First-principles data

PdLa2As2 (P63/mmc, No. 194); r2SCAN; shear modulus μ 43 GPa; Young's modulus 110 GPa
Li2NaSb (Fm-3m, No. 225); r2SCAN; shear modulus μ 25.5 GPa; Young's modulus 60 GPa
PbZnPt (Pnma, No. 62); r2SCAN; shear modulus μ 23 GPa; Young's modulus 64 GPa
M'-type lutetium tantalate; r2SCAN; shear modulus μ 70 GPa; Young's modulus 179 GPa
BiCdSrNa (F-43m, No. 216); r2SCAN; shear modulus μ 15.1 GPa; Young's modulus 38 GPa
ZrRh (Cmcm); r2SCAN; shear modulus μ 33 GPa; Young's modulus 92 GPa
scheelite-type LuVO4 (I41/a); r2SCAN; shear modulus μ 67 GPa; Young's modulus 177 GPa
HgK2I4 (Fd-3m, No. 227); r²SCAN+rVV10; shear modulus μ 3 GPa; Young's modulus 10 GPa
NiZr2 (Fddd, No. 70); PBE; shear modulus μ 24.5 GPa; Young's modulus 69 GPa [expt.: NiZr2 (I4/mcm): Young's modulus = 76.82 GPa (polycrystal, film, nanoindentation)]
Mg2HgZnPo4 (I-42m); r²SCAN+rVV10; shear modulus μ 12 GPa; Young's modulus 33 GPa
Nb2TlO4N (P21/m, No. 11); r²SCAN+rVV10; shear modulus μ 31 GPa; Young's modulus 81 GPa
cesium auride (Pm-3m, No. 221); r²SCAN+rVV10; shear modulus μ 9 GPa; Young's modulus 23 GPa
CdPdTi4 (P4/mmm, No. 123); r2SCAN; shear modulus μ 50 GPa; Young's modulus 133 GPa
CoTbSi2 (Cmcm, No. 63); PBE; shear modulus μ 60.4 GPa; Young's modulus 156 GPa
RuCoTa2 (Fm-3m, No. 225); r2SCAN; shear modulus μ 70 GPa; Young's modulus 192 GPa
Sc2BC2 (I4/mmm, No. 139); r²SCAN+rVV10; shear modulus μ 79 GPa; Young's modulus 202 GPa
TaW4Ge2Si (I4/mcm); r2SCAN; shear modulus μ 120 GPa; Young's modulus 310 GPa
GdMnB4 (Cmmm); r2SCAN; shear modulus μ 187.5 GPa; Young's modulus 424 GPa
Re3Al (Pm-3n); PBE; shear modulus μ 114 GPa; Young's modulus 302 GPa
B1 magnesia, spin-restricted; r2SCAN; shear modulus μ 135 GPa; Young's modulus 319 GPa [expt.: MgO (cubic, Fm-3m): Young's modulus = 320 GPa; MgO (periclase, Fm-3m): shear modulus = 131 GPa (298 K, isotropic aggregate (VRH))]
LaB3C3 clathrate; PBE; shear modulus μ 209.7 GPa; Young's modulus 491 GPa
Tm2CaO4 (Fd-3m, No. 227); r²SCAN+rVV10; shear modulus μ 51 GPa; Young's modulus 136 GPa
ReO3-type molybdic oxide (Pm-3m, No. 221), spin-restricted; r²SCAN+rVV10; shear modulus μ 124 GPa; Young's modulus 317 GPa
RbICl2 (R-3m); r2SCAN; shear modulus μ 5 GPa; Young's modulus 13 GPa